First-principles data

Within vdW-DF-C09, a (111)-oriented LaIn₃ surface [Pm3̄m] (13.9-Å-thick slab) is found to have a WF of 3.43 eV.
Within HSE06, N substituting for O (4-fold site) in MnCo3O4 [C2/m] (1 in 12) is found to have a total spin magnetic moment of the cell of 33 Bohr magnetons and a maximum local spin moment of 4.003 Bohr magnetons.
Ni₂In₃ [P3̄m1] was studied in LDA, where its N(E) within ~0.2 eV of EF equals 0.337 states/eV per atom.
A V_Ba[0] center in BaSrTiO₄ [I4mm] (periodic cell with 35 atoms) was studied in LDA+U, where its total spin magnetic moment of the cell equals 1.998 Bohr magnetons and its maximum local spin moment equals 0.176 Bohr magnetons.
iron phosphorus trisulfide (FePS₃) [C2/m] was studied in rev-vdW-DF2, where its magnetic moment per atom equals 0.71 μB per atom.
A Fᵢ[0] center in Ga₂ScN₃ [P6₃mc] (relative to the pure elements, supercell of 48 atoms) was studied in PBEsol (remark: doubtful: it includes the strain energy of another functional's geometry), where its E_form equals -1.31 eV.
A thin film exposing the (100) face of LiAl₃ (≈10 Å thick, Al → In substitution at the outermost Al sites) was studied in LDA, where its WF equals 4.11 eV.
A neutral Fe-on-Co antisite in Fe7Co [Im-3m] (32-atom cell, Fe-rich) was studied in PBEsol (remark: doubtful: it includes the strain energy of another functional's geometry), where its E_form equals 0.20 eV.
A Sn_As center (next to 3 Ga and 1 In) in ordered In₀.₂Ga₀.₄Al₀.₄As [Cm] (1/15 substitution) was studied in MS2 (remark: doubtful: it includes the strain energy of another functional's geometry), where its substitution energy equals 1.45 eV.
Within rev-vdW-DF2, ordered HfS₀.₅Se₁.₅ [Pm] is found to have a cell volume per atom of 24.2 Å³ per atom.
Ge2TeSe [Pm] was studied in PBE (remark: doubtful: it includes the strain energy of another functional's geometry), where its ΔE_mix vs. R3m GeTe and R3m GeSe equals 15.97 meV per atom.
Within PBE0@PBE, a thin film exposing the (110) face of aluminum arsenide (AlAs) (≈14 Å thick, As → Sb substitution at the outermost As sites) is found to have a calculated minimum direct energy gap of 2.216 eV.
Within PBEsol, a V_Ge[0] center in lanthanum aluminum germanide (LaAlGe) [I4₁md] (relative to the pure elements, supercell of 30 atoms) (remark: doubtful: it includes the strain energy of another functional's geometry) is found to have an E_form of 2.29 eV.
a (100)-oriented ordered Cd₀.₈Zn₀.₂S₀.₄Se₀.₆ surface [Imm2] (8.3-Å-thick slab) was studied in PET-OMAD-S (machine-learned potential), where its E_surf equals 0.36 J/m².
A neutral Sc vacancy (site 2 of 2) in Sc3InN4 [R-3m] (32-atom cell, from the pure elements) was studied in PBE (remark: doubtful: it includes the strain energy of another functional's geometry), where its E_form equals 9.49 eV.
a (112̄0)-oriented HfNbCN surface [R3m] (4.7-Å-thick slab) was studied in r2SCAN+rVV10 (remark: doubtful: it includes the strain energy of another functional's geometry), where its E_surf equals 3.49 J/m².
Within PBE+D3(BJ), a (112̄0)-oriented LiBSe₂ surface [P3m1] (5.3-Å-thick slab) (remark: doubtful: it includes the strain energy of another functional's geometry) is found to have an E_surf of 0.09 J/m².
The (100) facet of sodium zinc antimonide (NaZnSb) [P4/nmm] (11.0-Å-thick slab) was studied in LDA, where its N(E) within ~0.2 eV of EF equals 0.086 states/eV per atom.
An ultrathin sheet of GaTeCl [Pnnm] (2-layer slab) was studied in PET-OMat-S+D3(BJ) (machine-learned potential), where its cleavage energy Ecl equals 0.26 J/m².
An ultrathin sheet of NiGaS₂Br₂ was studied in LDA, where its WF equals 5.80 eV.
Within vdW-DF-cx, ordered W₀.₅Mo₀.₅STe [P3m1] is found to have a calculated E_LUMO − E_HOMO of 0.184 eV.
Within HSE06@PBE, WSSe [P3̄m1] is found to have a calculated band gap of 1.16 eV. As measured, WSSe (P3m1) has an optical gap of 1.9 eV (film, 1 layer, 0 K, photoluminescence).
Within PBEsol, the (110) facet of titanium(IV) sulfide (TiS₂) [I4̄2d] (7.6-Å-thick slab) (remark: doubtful: the cells may differ in a second way, such as a distortion that only some of them made, so their differences needn't come from the stated change) is found to have an E_surf of -0.18 J/m².
GaAlAsP [P3m1] was studied in LDA, where its cell volume per atom equals 21.0 Å³ per atom.
Within PBEsol, a (110)-oriented CsCl-type PtAl surface (17.3-Å-thick slab) is found to have a calculated band gap of 0.00 eV. In experiments on bulk PtAl (P213), the band gap is 0 eV (a metal, no gap).
Within PW91, a Sb_S center (site 3 of 4) in 8H-zinc sulphide [P6₃mc] (1/24 substitution) (remark: doubtful: the moment doesn't fit the electron count, so bands are partly filled on this k-mesh) is found to have a total spin magnetic moment of the cell of 0.712 Bohr magnetons and a maximum local spin moment of 0.155 Bohr magnetons.
The (10-10) surface of SiGe5C6 [P31m] (14.3 Å film) was studied in HSE06, where its calculated minimum direct energy gap equals 1.218 eV.
Within PBE, GeAs₃ [Im3̄m] is found to have a calculated band gap of 0.00 eV.
A Hᵢ[0] center in MgHfB₄ [Pmmm] (periodic cell with 24 atoms) was studied in PW91, where its N(E) within ~0.4 eV of EF equals 0.187 states/eV per atom.
Within PBE, a (110)-oriented Ti₂AuCu surface [P4mm] (6.8-Å-thick slab) is found to have a WF of 4.38 eV.
Within PBE, a Zn_Cd[0] center in Mg₂CdZn₃O₆ [P3m1] (periodic cell with 48 atoms) is found to have a calculated largest energy gap near the Fermi level of 1.467 eV and a calculated E_LUMO − E_HOMO of 1.467 eV.
nickel (Ni) [Fm3̄m] was studied in PBEsol, where its lattice parameter a equals 3.462 Å, its ρ equals 9.396 g/cm^3, its mean nearest-neighbour (NN) spacing equals 2.448 Å and its separation of the closest pair of atoms equals 2.448 Å. When it is measured, a = 3.524 Å (fcc, 298 K, 99.99% Ni) and the density is 8.9 g/cm³ (cubic, 293 K).